Simulation summary

r²SCAN gives a (1 -1 0) slab of Mg5PtV12O36 (P-1) an ionization energy of 7.43 eV. the study of a defect (r²SCAN, against HSE06's band edges) gives N on O's site in Ba2AlPaO6 (Fm-3m) a defect's classical barrier to capture of 1.12 eV. derived from HSE06 and from a hydrogen-like model (on r²SCAN+rVV10's band mass) predicts that Be on Al's site in Al2SbP (I-42d) has a distance of the dopant's acceptor level from the nearer band edge of 0.06 eV. r²SCAN+rVV10 predicts that ordered Cd0.25Zn0.75O (Pmn21) has a volume of 12.7 Å³/atom. r²SCAN predicts that Nb3CN4 (P42/n) (remark: the magnetic order is undecided) has a largest atomic moment of 0.35 μB, a magnetisation of 0.10 T, a size of the spin polarisation at Fermi level of 30 % and a lead of parallel spins over the best other order of 2 meV per magnetic atom. r²SCAN+rVV10 predicts that Cs2RbPd3In5 (P-3m1) has an energy of formation of -0.36 eV/atom. r²SCAN gives a (1 1 1) slab of Ba2LaBO5 (I4/mcm) a surface energy of 0.35 J/m2. HSE predicts that cadmium metastannate (R3c) has a calculated least direct gap of 2.50 eV, a calculated band gap with spin-orbit coupling of 2.49 eV, a density of 7.51 g/cm³ and an energy above competing phases of 31 meV/atom. Measurements on CdSnO3 (Pnma) find a band gap of 3.0 eV (powder). Measurements on CdSnO3 (perovskite type, Pnma) find a density of 7.615 g/cm³ (X-ray cell volume).